formula; space group; system; experiment; functional; remark; volume [Å³ per atom]
InSbSe3; R3m, rhombohedral; +1.5% (0001) biaxial strain; -; r2SCAN+D3(BJ); -; 27
B2 ZnAu; -; -; volume = 15.58 Å³/atom (diffraction); PET-OMat-S (machine-learned potential); -; 16
ordered Ru2Hf0.5Ti0.5Si2; P4/mmm, tetragonal; -; -; BLYP; -; 16
ZrNbN2; P4/mmm; +0.5% biaxial strain in the (001) plane; -; PBEsol; -; 11
metallic lithium; P6_3/mmc, hexagonal; -; volume = 21.34 Å³/atom (78 K, diffraction); vdW-DF-C09; -; 20
ordered W0.125Mo0.875N; Cm, monoclinic; under 9 GPa; -; PBE; -; 10
CdMnTe2; R3m, rhombohedral; -; -; LDA; not the ground state; 32
RhNiAl2; P4/mmm; -1.2% uniaxial strain along [001]; -; PBE; -; 13
Ti2Sc2O7; C2/m, monoclinic; -0.75% (010) biaxial strain; -; rigid-ion Morse (force field); -; 13
AlTi2O4; Fd-3m, cubic; under 9 GPa; -; GFN1-xTB (tight binding); -; 9
HgPdBa2O4; P4/mmm, tetragonal; -; -; LDA; -; 18
Pb3Cu2FeCa3; Imm2, orthorhombic; -; -; PBE; -; 24
SnSi7C8; Cm; -4.5% uniaxial strain along [001]; -; PET-OMat-S (machine-learned potential); -; 11
Pd2SrAs2; I4/mmm, tetragonal; -; -; rev-vdW-DF2; -; 20
CoRh; R-3m, rhombohedral; -1% [1-100] uniaxial strain; -; CHGNet 0.3.0 (machine-learned potential); -; 13
ordered Ga1.5Al0.5BN3; Cm, monoclinic; -; -; PET-OMAD-S (machine-learned potential); -; 9
rocksalt lanthanum monoarsenide; Fm-3m, cubic; +1% [110] uniaxial strain; unstrained LaAs (Fm-3m): volume = 29.09 Å³/atom (diffraction); optB88-vdW; -; 30
thulium monoantimonide; Fm-3m, cubic; -; volume = 28.14 Å³/atom (diffraction); MACE-MPA-0 (machine-learned potential); -; 29
NiTiSi; F-43m, cubic; -; NiTiSi (Pnma): volume = 13.19 Å³/atom (diffraction); PBE; -; 14
antifluorite dimagnesium stannide; -; under 0.5 GPa; Mg2Sn (Fm-3m) at ambient pressure: volume = 25.73 Å³/atom (diffraction); LDA; -; 24
rock-salt MgSe; Fm-3m; -; -; r2SCAN+D3(BJ); -; 20
NbTi4N5; C2/m, monoclinic; +2.25% (100) biaxial strain; -; GFN1-xTB (tight binding); -; 9
wurtzite zinc monoselenide; P6_3mc, hexagonal; +3% (0001) biaxial strain; unstrained ZnSe (P63mc): volume = 22.39 Å³/atom (diffraction); PBE; -; 25
Al8AgCuNi2Pt4; Imm2, orthorhombic; +3% (001) biaxial strain; -; PET-OMat-S (machine-learned potential); -; 14
BiCdS2Cl; Pnma, orthorhombic; -; volume = 23.76 Å³/atom (293 K, diffraction); PBE; -; 25
cubic perovskite calcium metastannate; Pm-3m, cubic; -; volume = 12.28 Å³/atom (diffraction); RPBE; -; 14
hcp elemental thallium; -; -0.5% (0001) biaxial strain; unstrained Tl (P63/mmc): volume = 28.04 Å³/atom (5 K, diffraction); PET-OMAD-S (machine-learned potential); -; 28
Sn2HfBa3O9; Cmmm, orthorhombic; -; -; PBE; -; 15
Hf2HF; P-4m2, tetragonal; under 6 GPa; -; PBE; -; 14
Si4CGe3; Amm2; +1.6% uniaxial strain along [010]; -; PET-OMat-S (machine-learned potential); -; 19
CrHfC2; P4/mmm, tetragonal; -; -; PBEsol; not the ground state; 11
cesium hexabromostannate(IV); Fm-3m, cubic; -; -; rVV10; -; 35